First-principles data

Hf$_{2}$ZrGeSi$_{2}$N$_{8}$ in C2, no. 5 was studied in MACE-MPA-0 (machine-learned potential), where its G$_{H}$ equals 65.99 GPa, its isotropic Young's modulus in the Voigt–Reuss–Hill (VRH) scheme equals 173.9 GPa, its highest Gamma-point phonon wavenumber of the calculated cell equals 815.2 cm^-1, its Poisson's ratio (Voigt–Reuss–Hill average) equals 0.318, its polycrystalline longitudinal sound velocity equals 6.093 km/s and its transverse sound velocity v$_{t}$ of the polycrystalline aggregate equals 3.150 km/s. A sheet of W2MoS5Te in Cm (1 layer) was studied in DFT (PBE) (remark: doubtful), where its ionization potential (IP) equals 5.7 eV. Experimentally, KI (Fm-3m) has a = 7.066 Å (fcc, 298 K). KI in Fm-3m was studied in DFT (r2SCAN), where its unit-cell edge length a equals 7.095 Å. Pd3PtAl3Ge in R3 was studied in DFT (r2SCAN) (remark: doubtful: it includes the strain energy of another functional's geometry), where its mixing energy relative to Pd$_{4}$Al$_{3}$Ge and Pt$_{4}$Al$_{3}$Ge in the R3 structure equals -18.33 meV per atom. Within PET-OMat-S (machine-learned potential), a neutral Al vacancy (next to 6 Al, 2 Ni and 4 W) in W2NiAl5 in P4/mmm (32-atom cell, from the pure elements) is found to have a defect formation enthalpy ΔH$_{f}$ of 2.4 eV. In experiments on BeCl2 (Ibam), the volume is 22.58 Å³/atom (diffraction). Within rev-vdW-DF2, BeCl$_{2}$ in P$\bar{3}$m1, no. 164 is found to have a volume of 17 A^3/atom. Within DFT-LDA, the (001) rock salt MnO surface in Fm$\bar{3}$m, no. 225 (6.7 Å thick layer) (remark: not the ground state; doubtful: it includes the strain energy of another functional's geometry) is found to have a surface energy of 1.1 J/m2. As measured, bulk ZrN (NaCl type, Fm-3m) has a band gap of 0 eV (a metal, no gap). the (001) cubic ZrN surface (6.9 Å thick layer) was studied in DFT (PBEsol), where its computed band gap E$_{g}$ equals 0.0 eV. Y$_{2}$Sc$_{4}$AlGaN$_{8}$ in P1, no. 1 was studied in DFT (r2SCAN), where its density ρ equals 4.988 g/cm3, its average nearest-neighbour interatomic distance equals 2.145 Å, its unit-cell edge length a equals 5.502 Å, its lattice constant b equals 6.359 Å, its lattice constant c equals 6.515 Å and its mean nearest-neighbour (NN) distance of aluminum for a coordination number of 5 equals 2.107 Å. Experiment gives KF (Fm-3m) a formation enthalpy of -568.7 kJ/mol (298 K, thermochemical table). KF in Fm-3m was studied in DFT (r2SCAN) (remark: doubtful: it includes the strain energy of another functional's geometry), where its formation energy equals -2.9 eV atom⁻¹. Measurements on bulk SiO2 (P42/mnm) find an optical gap of 8.75 eV (single crystal, 290 K, optical absorption threshold). The (0001) surface of α-quartz SiO2 in P3221 (7.3 Å film) was studied in PBE0@PBE, where its computed smallest direct gap equals 6.454 eV. Within DFT (PBEsol), Li incorporated on the Pd sublattice (Li$_\text{Pd}$) (9-fold site) in YPdAl in P31m, no. 157 (1/9 substitution) is found to have a density of states N(E) averaged over approximately E$_{F}$ ± 0.4 eV of 0.679 states/eV per atom.